DFT results

1. Zr3Fe2Rh, film, in (110) orientation,, about 9 Å thick ({110} on the underlying cubic axes), with Ru for the outermost Fe: HSE12 theoretical band gap E_g 0.00 eV
2. Mg2Cd4Y3Ag3 (Imm2): r2SCAN+SOC theoretical band gap E_g 0.00 eV
3. Sn2S2SeTe (Pm, No. 6): HSE06+D3(BJ) theoretical band gap E_g 0.47 eV
4. (001)-oriented antiferroelectric sodium cyanide surface, 14.6 Å film: HSE theoretical band gap E_g 6.08 eV
5. (11-20)-oriented FrOsF6 surface (R-3, No. 148), 12.1 Å film: HSEsol theoretical band gap E_g 3.34 eV
6. Ni5PbAs (P4/mmm, No. 123): OFR2 theoretical band gap E_g 0.00 eV
7. Cd3Zn2Te5 (I-4m2), (100) surface, 6.7 Å film: HSE theoretical band gap E_g 2.26 eV [measured: Zn0.40Cd0.60Te (alloy, F-43m): band gap = 1.84 eV (film, 4.5 K, exciton photoluminescence plus binding energy)]
8. (11-20)-oriented ScPbIO6 surface (P312, No. 149), 8.1 Å film: HSEsol theoretical band gap E_g 3.23 eV
9. YScSe2 (R3m), (11-20) surface, 7.6 Å film: r²SCAN theoretical band gap E_g 0.00 eV
10. Mo2S2SeTe (C2/m, No. 12): HSE06+D3 theoretical band gap E_g 1.28 eV
11. La2In (Pnma): HSEsol theoretical band gap E_g 0.00 eV
12. (10-10)-oriented K2Pb2Ge2O7 surface (P-3, No. 147), 10.0 Å film: HISS theoretical band gap E_g 4.02 eV
13. Mg2LaInSi (I4mm, No. 107): HSE theoretical band gap E_g 0.00 eV
14. (110)-oriented Au3Ge2 surface (P-1, No. 2), 8.9 Å film: HSE theoretical band gap E_g 0.00 eV
15. Cs2AgPbBr6 (I4/m, No. 87): r²SCAN theoretical band gap E_g 0.00 eV
16. Rb2ReCl6 (Fm-3m, No. 225): HSE (remark: not the ground state) theoretical band gap E_g 2.93 eV